Simulation summary

cubic TlIrNa2 (Fm-3m); r2SCAN meta-GGA; net magnetic moment μ 0.00 μB/atom
cubic Cu6Ni16Si7 (Fm-3m), spin polarisation off; r2SCAN meta-GGA; atomic volume 11.2 A^3/atom
hexagonal TaHfB4 (P6/mmm); r2SCAN meta-GGA; ΔEf -0.89 eV atom⁻¹
Mn2CuZn (Fm-3m); r2SCAN meta-GGA; largest local moment 3.85 Bohr magnetons; Js 0.00 T; magnitude of the spin polarization at the Fermi level 0.0 %; FM stabilisation energy against the most favourable competing order -23 meV per magnetic atom
orthorhombic VTiLi2O4 (Imma); r2SCAN+U; atomic volume 9.1 A^3/atom
tetragonal CuLiO (I4/mmm); DFT (PBE); atomic volume 11.7 A^3/atom [measured: volume = 11.50 Å³/atom (diffraction)]
shandite-type Tl2Pd3S2; r2SCAN meta-GGA; crystallographic density Dx 9.30 g/cm³; decomposition energy (negative if stable) -20 meV per atom; cohesive energy (E_coh) 3.62 eV atom⁻¹; density of states at the Fermi energy 0.49 per eV per atom
CsLiCdS2 (I-4m2); HSE06 hybrid DFT; ΔEf -1.18 eV atom⁻¹
rhombohedral molybdenum trifluoride (MoF3) (R-3c); r2SCAN meta-GGA; atomic volume 14.2 A^3/atom [measured: volume = 14.10 Å³/atom (diffraction)]
monoclinic AgLuTe2 (P2_1/m); r2SCAN+rVV10; computed energy gap 1.28 eV
monoclinic Rh2MoNa3As3 (P2_1/m); r2SCAN meta-GGA; atomic volume 19.3 A^3/atom
hexagonal Ta3CuS6 (P6_322); r2SCAN+rVV10; atomic volume 17.5 A^3/atom
WOF4 (P-1), scheme: MBD-FI, parts: molecules; PBE+MBD-FI; PBE+MBD-FI volume per atom 16.24 A^3/atom; PBE+MBD-FI lattice energy 64.1 kJ mol⁻¹ [measured: WOF4 (C2/m): volume = 14.86 Å³/atom (diffraction)]
tetragonal BeAg2SiS4 (I-4); r2SCANh; computed energy gap 3.39 eV
LaRhGe (Pnma); r2SCAN meta-GGA; crystallographic density Dx 8.41 g/cm³; cohesive energy (E_coh) 5.36 eV atom⁻¹; density of states at the Fermi energy 0.518 per eV per atom
Cs2NaInCl6 (Fm-3m); r2SCAN meta-GGA; net magnetic moment μ 0.00 μB/atom
NaCuSb (P63/mmc); r2SCAN meta-GGA; computed energy gap 0.00 eV
tetragonal AlInAg2Te4 (I-4); r2SCAN+rVV10; ΔEf -0.36 eV atom⁻¹
rhombohedral SnScCo3O8 (R-3m), spin polarisation off; r2SCAN+U; ΔEf -1.80 eV atom⁻¹
ThTiI6 (R-3); r2SCAN+rVV10; atomic volume 39.8 A^3/atom
triclinic Os3C5O5Br7 (P1); r2SCAN+rVV10; ΔEf -0.62 eV atom⁻¹
monoclinic Mn2F5 (C2/c); r2SCAN meta-GGA; net magnetic moment μ 0.00 μB/atom
tetragonal TiLi4S4 (I-42m); r2SCAN meta-GGA; net magnetic moment μ 0.00 μB/atom
cubic sodium orthostannate (Na4SnO4) (P-43m); HSE06 hybrid DFT; computed energy gap 3.52 eV
LiCrCl3 (Cc); r2SCAN+rVV10; crystallographic density Dx 2.79 g/cm³; decomposition energy (negative if stable) 27 meV per atom; cohesive energy (E_coh) 3.55 eV atom⁻¹
tetragonal NaB3C (P4/mbm); r2SCAN meta-GGA; bulk modulus B0 161 GPa
triclinic FeZnO3 (P-1); r2SCAN meta-GGA; net magnetic moment μ 0.00 μB/atom
ScVN2 (R-3m); HSE06 hybrid DFT; computed minimum direct energy gap 1.46 eV
cubic strontium hafnate (Pm-3m); DD-r2SCANH with spin-orbit coupling; computed energy gap 6.42 eV [measured: band gap = 6.1 eV (cubic perovskite)]
CsMn2F5 (I422); r2SCAN meta-GGA; largest altermagnetic splitting between spin-up and spin-down bands 0.00 eV; average altermagnetic spin splitting 0.000 eV; energy of the lowest non-altermagnetic order relative to the lowest altermagnetic order 11.4 meV per magnetic atom
CdSi2As2 (P1); r2SCAN meta-GGA; atomic volume 23.1 A^3/atom
BeP2O6 (P6222); r2SCAN+rVV10; atomic volume 23.3 A^3/atom [measured: BeP2O6 (P21/c): volume = 11.51 Å³/atom (diffraction)]